DFT results

WC run on strontium metavanadate(110) slab (C2/m), 13.4 Å film (remark: doubtful: it includes the strain energy of another functional's geometry) finished: surface energy γ = 0.50 J m⁻²
DFT-HSE06 run on ScRu2Ga2 (P4/mbm) finished: computed band gap = 0.00 eV
GAM run on Sr₈Sb₅Te (I4̄) finished: N(E) within ~0.4 eV of E_F = 0.579 states/eV per atom
DFT-HSE06 run on Pb₇S₂Se₂Te₃ (C2/m), neutral missing Te atom (VTe) (site 2 of 2), 42-atom cell finished: computed widest band gap in the vicinity of the Fermi level = 0.522 eV, computed energy separation between the highest filled and lowest empty states = 0.522 eV
GW (G₀W₀@r2SCAN) run on ordered PbSe₀.₅Te₀.₅ (Pmn2₁) finished: computed band gap = 0.98 eV [observed: PbSe0.5Te0.5 (alloy, Fm-3m): band gap 0.3 eV (300 K, optical gap)]
DFT-HSE06 run on CaPuO₄(112̄0) slab (R3̄m), 3.8 Å film (remark: doubtful: it includes the strain energy of another functional's geometry) finished: surface energy γ = 0.49 J m⁻²
r2SCAN+D3(BJ) run on rock salt barium oxide (Fm3̄m), substitutional P on the O site (PO), 1 in 16 finished: net spin magnetic moment per cell = 1 μB, maximum local spin moment = 0.578 μB
r2SCAN+SOC run on TiNb₂Si₆(001) slab (C222), 19.7 Å film finished: surface energy γ = 2.37 J m⁻²
DFT-PBEsol run on PdTl₂F₆ (Fm3̄m), substitutional Ge on the Tl site (GeTl), 1 in 8 finished: unit cell dimension a = 8.579 Å, atomic volume change ΔΩ/Ω_0 = 1.629 %
GAM run on bismuth(112̄0) slab (P6₃/mmc), 10.7 Å film finished: surface energy γ = 0.18 J m⁻² [observed: Bi (phase not stated): mean surface energy 0.5 J/m² (513 K)]
DFT-HSE06 run on YIn₇P₈ (P4/mmm), far pair finished: N(E) within ~0.4 eV of E_F = 0.389 states/eV per atom
DFT-PBEsol run on Zr₅S₂ (P1̄), neutral missing Zr atom (VZr) (3-fold site), 28-atom cell finished: N(E) within ~0.4 eV of E_F = 0.778 states/eV per atom
DFT-PBEsol run on Ta₅GaSi₂ (Fmmm), substitutional Sn on the Ga site (SnGa), 1 in 4 finished: N(E) within ~0.4 eV of E_F = 0.308 states/eV per atom
HSEsol run on Cs2ThCl6 (Fm-3m), (111) surface, 18.5 Å film finished: computed lowest direct band-gap energy E_dir = 6.545 eV
OFR2 run on Zr3NbGa2C2 (P3m1) finished: N(E) within ~0.4 eV of E_F = 0.370 states/eV per atom
DFT-HSE06 run on Cd₂ZnTe₃(100) slab (C2), 20.2 Å film finished: computed lowest direct band-gap energy E_dir = 1.959 eV
HSE06+D3 run on ScBi2SbSe6 (Cm) finished: computed band gap = 1.25 eV
DFT-r2SCAN run on Ti₄IrCu(110) slab (P4/mmm), 6.4 Å film finished: workfunction = 4.02 eV
r2SCAN+rVV10 run on Fe₃Pt (R3̄m), substitutional Pd on the Pt site (PdPt), 1 in 8 finished: substitution energy = 0.52 eV
mBEEF run on YSc₂H₃I₆ (Cm) finished: computed band gap = 2.57 eV
DD-RSH-CAM run on Zn₂CdTe₃ (Cmc2₁), neutral antisite Cd on the Zn sublattice (CdZn), 36-atom cell finished: computed widest band gap in the vicinity of the Fermi level = 2.313 eV, computed energy separation between the highest filled and lowest empty states = 2.313 eV
DFT-PBEsol run on Zr₃Ru₂Si₄ (C2/m) finished: N(E) within ~0.4 eV of E_F = 0.507 states/eV per atom
DFT-r2SCAN run on MgAg2TiSe4 (I-4) (remark: without LO-TO splitting) finished: highest optical phonon frequency at Γ = 322 1/cm
DFT-r2SCAN run on D024 TiNi₃(0001) slab, 6.2 Å film finished: surface energy γ = 2.41 J m⁻²
AM05 run on ramsdellite TiO2 (Pnma), Mg substituting for Ti, 1 in 8 (remark: doubtful: it includes the strain energy of another functional's geometry) finished: substitution energy = 5.89 eV
HSEsol+SOC run on AgBiOSe(101) slab (P4/nmm), 11.0 Å film finished: E_vac − E_CBM = 4.58 eV
HSEsol run on P₂WO₈ (P3̄m1), 2D sheet, 2 layers finished: computed lowest direct band-gap energy E_dir = 2.877 eV
SOGGA run on WAlO₄ (C2/m) finished: formation energy from the elements = -2.51 eV atom⁻¹
rev-vdW-DF2 run on NbAu₂(112̄0) slab (P6/mmm), 4.6 Å film (remark: doubtful: it includes the strain energy of another functional's geometry) finished: surface energy γ = 1.67 J m⁻²
rev-vdW-DF2 run on LuPd₂Si₂ (I4/mmm), substitutional Cu on the Pd site (CuPd), 1 in 10 finished: N(E) within ~0.4 eV of E_F = 0.457 states/eV per atom
BLYP run on La₃Pd₄Zn₄ (C2/m), substitutional Pt on the Pd site (PtPd) (next to 3 La and 6 Zn), 1 in 12 finished: N(E) within ~0.4 eV of E_F = 0.551 states/eV per atom
MS0 run on NbWO₅ (P4/nmm) finished: N(E) within ~0.4 eV of E_F = 0.297 states/eV per atom